First-principles data

According to PBEsol, the (001) facet of CrAsTe [P2₁3, #198] (12.5 Å thick film) has a mean distance to the nearest neighbour of 2.521 Å, a distance between the film's outermost nuclei of 10.99 Å and a shortest distance between two atoms of 2.403 Å.

According to PET-OMAD-S (machine-learned potential), the (101) surface of Ti4WGe3 [I4/mcm] (4.5 Å film) has a surface energy of 1.97 J/m2.

Experimentally, Sc0.2Al0.8N (alloy, P63mc) has a band gap of 5.0 eV (film, absorption edge from spectroscopic ellipsometry). According to DD-r2SCANH, the neutral V_{Sc} defect in ordered Sc₀.₂Al₀.₈N [I4̄m2, #119] (cell size N_atoms = 50) (remark: doubtful) has a calculated widest gap near the Fermi level of 1.766 eV.

At the WC level, a neutral Y vacancy in Y3NiZn2Al3 [P-62m] (27-atom cell) shows a density of states within about 0.4 eV of the Fermi level of 0.693 states/eV per atom.

At the PBEsol level, a neutral Cd vacancy (site 3 of 3) in MgCd3Se4 [P3m1] (32-atom cell) shows a calculated widest gap near the Fermi level of 1.002 eV and a calculated gap between filled and empty levels of 0.000 eV.

At the LDA level, ReWSe₄ [Pmmn, #59] shows a density of states within about 0.4 eV of the Fermi level of 0.383 states/eV per atom.

At the r2SCAN level, tungsten(III) oxide [R3̄c, #167] shows a calculated band gap of 0.00 eV.

At the PBEsol level, a neutral Ga-on-Hf antisite in Hf3Co2Ga4 [P3] (27-atom cell, from the pure elements) shows a formation energy of 1.72 eV.

According to LDA, the Bi_{S} defect in α-mercury sulfide (sublattice concentration 1/12) (remark: doubtful) has a net spin moment of the cell of 0.000 μB and a largest spin moment on one atom of 0.000 μB.

According to r2SCAN+D3(BJ)-ATM, the (110) facet of Cu₂V [I4/mmm, #139] (8.8 Å thick film) has a surface energy of 2.45 J/m2.

According to r2SCAN, the (001) facet of Ga₃Sr₂ [Cmcm, #63] (4.3 Å thick film) has a work function of 2.62 eV.

According to SG4, the neutral Cᵢ defect in GaNbTiC [P6̄m2, #187] (supercell size: 32 atoms, reference: pure elements) (remark: doubtful: it includes the strain energy of another functional's geometry) has a formation energy of 2.35 eV.

According to GAM, Nb2Ir6AlSi3 [I4mm] has a density of states within about 0.4 eV of the Fermi level of 0.539 states/eV per atom.

At the r2SCAN level, the (101) facet of Ga₆La [P4/nbm, #125] (7.1 Å thick film) shows a density of states within about 0.2 eV of the Fermi level of 0.375 states/eV per atom.

According to HSE06, the (100) facet of Sn₃Ag₂Se₈ [C2/m, #12] (12.5 Å thick film) (remark: doubtful: it includes the strain energy of another functional's geometry) has a surface energy of -0.06 J/m2.

At the N12 level, the Sn_{In} defect in InAg₂Se₂S [Cc, #9] (sublattice concentration 1/6) shows a density of states within about 0.4 eV of the Fermi level of 0.511 states/eV per atom.

According to r2SCAN+rVV10, the (100) surface of Co8Pt3 [C2/m] (11.7 Å film) has a work function of 4.58 eV.

According to r2SCAN, BaSrTiSe4 [P21/m] has a lattice constant a of 7.125 Å, a lattice constant b of 7.069 Å and a lattice constant c of 8.971 Å.

According to r2SCAN50, Sn₃HfO₈ [Cm, #8] has a calculated widest gap near the Fermi level of 7.903 eV and a calculated gap between filled and empty levels of 7.903 eV.

According to r2SCAN, Ca2Mg25Sc18Ru9 [Cmmm] (middle pair) (remark: doubtful) has an interaction energy of the pair (negative for attraction) of -0.196 eV.

According to r2SCAN, the neutral Teᵢ defect in InKTe₂ [I4/mcm, #140] (supercell size: 32 atoms, reference: pure elements) has a formation energy of 1.49 eV.

According to GAM, the (100) facet of MgSr₈Ba₂ [C2/m, #12] (8.3 Å thick film) has a density of states within about 0.2 eV of the Fermi level of 1.510 states/eV per atom.

At the r2SCAN level, the (010) facet of PdRu₃Zr₂Si₃ [Amm2, #38] (10.9 Å thick film) shows a surface energy of 2.40 J/m2.

At the SevenNet-0 (machine-learned potential) level, the (100) facet of Sc₃Se₂S [Immm, #71] (5.6 Å thick film) shows a surface energy of 0.83 J/m2.

According to HSE06, a (010) thin film of NiSc₂As (ca. 9 Å thick, in the ordered crystal's own setting, outermost Ni sites occupied by Pt) has a magnetic moment of 0.05 μB/atom.

According to PBEsol+DMFT, Mn substituting for Mo in A15 Mo3Pt [Pm-3n] (1 in 24) has a largest lasting moment of a d shell in the paramagnet of 2.387 μB and a largest instantaneous moment of a d shell of 2.955 μB.

At the SevenNet-l3i5 (machine-learned potential) level, Al₃CuCa₂ [P6₃/mmc, #194] shows an elastic constant C44 of 25.70 GPa, a Poisson's ratio (Hill average) of 0.305, a longitudinal speed of sound in a polycrystal of 5.518 km/s, a transverse speed of sound in a polycrystal of 2.923 km/s and an elastic Debye temperature of 356.2 K.

According to r2SCAN, the Nb_{V} defect in V₂TiHfGe₂ [I4mm, #107] (sublattice concentration 1/10) has a lattice constant a of 3.668 Å, a lattice constant c of 14.22 Å, a mean distance from the doped site to its 8 nearest neighbours of 2.676 Å and a change in volume per atom of 1.186 %.

At the HSE12 level, Sn₃InIr₂Ca₂ [Cm, #8] shows a density of states within about 0.4 eV of the Fermi level of 0.297 states/eV per atom.

At the r2SCAN level, a neutral Se-on-W antisite (next to 6 S) in W3VS6Se2 [Imm2] (24-atom cell, from the pure elements) (remark: doubtful: it includes the strain energy of another functional's geometry) shows a formation energy of 5.27 eV.

According to r2SCAN, Sn substituting for Bi in FeBi2 [I4/mcm] (1 in 16) (remark: doubtful) has a net spin moment of the cell of 20.97 μB.

According to PBEsol, Sc2IrCu [P4/mmm] has a density of states within about 0.4 eV of the Fermi level of 0.600 states/eV per atom.